Compound  Symmetry  Case  lab value  Functional  Remark  Result
CdZnGeO4  I2_12_12_1  -  -  DD-RSH-CAM  -  computed widest gap near the Fermi level 4.639 eV; computed gap between filled and empty levels 4.639 eV
Cs5HF4  I4/m  neutral cesium self-interstitial, supercell size: 30 atoms  -  DFT-HSE06  -  computed widest gap near the Fermi level 3.611 eV; computed gap between filled and empty levels 0.522 eV; net spin moment of the cell 1 μB; largest spin moment on one atom 0.038 μB
strontium oxide chloride  P6_3mc  lead substituting for strontium (10-fold site), site fraction 1/16  -  r2SCAN+rVV10  -  computed widest gap near the Fermi level 4.368 eV; computed gap between filled and empty levels 4.368 eV
InF3  R-3c  under -1.5% of biaxial strain in the (0001) plane  unstrained InF3 (R-3c): band gap 8.2 eV  HSE06@PBE  -  computed widest gap near the Fermi level 6.425 eV; computed gap between filled and empty levels 6.425 eV
CsKNa2Te2  P4mm  arsenic substituting for tellurium (site 2 of 2), site fraction 1/8  -  DFT (LDA)  -  computed widest gap near the Fermi level 1.193 eV; computed gap between filled and empty levels 0.000 eV
phenacite-type trigermanium tetranitride  -  tellurium substituting for germanium, site fraction 1/12  -  DFT (LDA)  -  computed widest gap near the Fermi level 1.020 eV; computed gap between filled and empty levels 1.020 eV
ordered TlCl0.6Br0.4  C2/m  oxygen substituting for chlorine (6-fold site), dopant: O, 11.1%  -  HSE12  doubtful: this method may have relaxed the cell to another structure than the given one  computed widest gap near the Fermi level 1.809 eV; computed gap between filled and empty levels 1.809 eV; largest spin moment on one atom 0.624 μB
Ca2AlGeP  P-1  -  -  DFT-HSE06  -  computed widest gap near the Fermi level 0.464 eV; computed gap between filled and empty levels 0.464 eV
MnAlB  C2/m  neutral hydrogen interstitial, supercell size: 36 atoms  -  DFT-HSE06  -  computed widest gap near the Fermi level 0.323 eV; computed gap between filled and empty levels 0.000 eV
Hf3Zr2S9Se  P3m1  neutral zirconium monovacancy (site 1 of 2), supercell size: 45 atoms  -  HSE06+D3(BJ)  -  computed widest gap near the Fermi level 1.175 eV; computed gap between filled and empty levels 1.175 eV
Li7TaO6  R3  germanium substituting for tantalum, site fraction 1/4  -  DFT-HSE06  -  computed widest gap near the Fermi level 5.128 eV; computed gap between filled and empty levels 0.703 eV; net spin moment of the cell 1 μB; largest spin moment on one atom 0.197 μB
wolframite-type indium orthovanadate  P2/c  -  -  PBEsol+U  -  computed widest gap near the Fermi level 1.864 eV; computed gap between filled and empty levels 1.864 eV
MgCd2Zn4Te7  R3m  neutral magnesium antisite on the zinc site (site 4 of 4), supercell size: 42 atoms  -  WC  -  computed widest gap near the Fermi level 0.816 eV; computed gap between filled and empty levels 0.816 eV
geikielite (MgTiO3)  R-3  Ru substituting for Mg, 1 in 8  undoped MgTiO3 (R-3): band gap 3.7 eV (298 K)  HISS  doubtful  computed widest gap near the Fermi level 3.384 eV
BaIn2As2  P2/m  Se substituting for As (site 2 of 4), 1 in 16  -  DFT-r2SCAN  -  computed widest gap near the Fermi level 0.325 eV; computed gap between filled and empty levels 0.000 eV
ordered InAs0.5Sb0.5  Pmc2_1  neutral oxygen interstitial, supercell size: 32 atoms  InAs0.5Sb0.5 (alloy, zinc blende, F-43m): band gap 0.11 eV (film, 5 K, magneto-infrared transmission)  B1WC  -  computed widest gap near the Fermi level 0.658 eV; computed gap between filled and empty levels 0.658 eV